## CrPd2Ag (space group P4/mmm), at 4 GPa
PET-OMat-S (machine-learned potential) results
volume: 15.2 Å³/atom

## IrRuLaAsP (space group C222)
HISS results
calculated band gap: 0.00 eV

## hafnium magnesium titanium phosphide HfMgTi2P2 (space group I4mm)
vdW-DF-C09 results
remark: doubtful: the average over energy may be far from the value at the Fermi level itself, and can even change the other way
density of states within about 0.2 eV of the Fermi level: 0.931 states/eV per atom

## calcium selenide Ca2Se3 (space group P-1)
LDA results
shear modulus (Hill average): 20.50 GPa
Young's modulus (Hill average): 54.11 GPa
Poisson's ratio (Hill average): 0.320
longitudinal speed of sound in a polycrystal: 4.245 km/s
transverse speed of sound in a polycrystal: 2.185 km/s

## WMoTl2SrO8 (space group R3m)
r2SCAN results
volume: 17.6 Å³/atom

## barium indium oxide BaIn2O4 (space group R-3m), cell parameters taken from BaBi2O4
r2SCAN+D3(BJ) results
calculated band gap: 1.19 eV
measured: unstrained BaIn2O4 (monoclinic, P21/c): band gap 2.8 eV (powder, diffuse reflectance)

## CdCu2SiSSe3 (space group Cm)
PBEsol results
elastic Debye temperature: 270.2 K
hole mass (harmonic mean over directions): 0.256 m_e

## potassium magnesium bismuth chloride KMgBiCl6 (space group P312), P = 3 GPa
rSCAN results
volume: 26.3 Å³/atom

## Sc4SbS2 (space group Cmcm), -1.5% isotropic strain within the (001) plane
r2SCAN results
longest distance from Sb to its first shell of neighbours: 2.944 Å
strain normal to the (001) plane: 1.366 %

## InZr2N MAX phase, [0001] axis strained uniaxially by +1%
PBEsol results
volume: 17.1 Å³/atom

## Zn2Co2CuO5 (space group Amm2)
r2SCAN results
volume: 10.2 Å³/atom

## ZnCdLa2Sb2O2 (space group P-4m2)
PBEsol results
mean electron mass: 0.19 m_e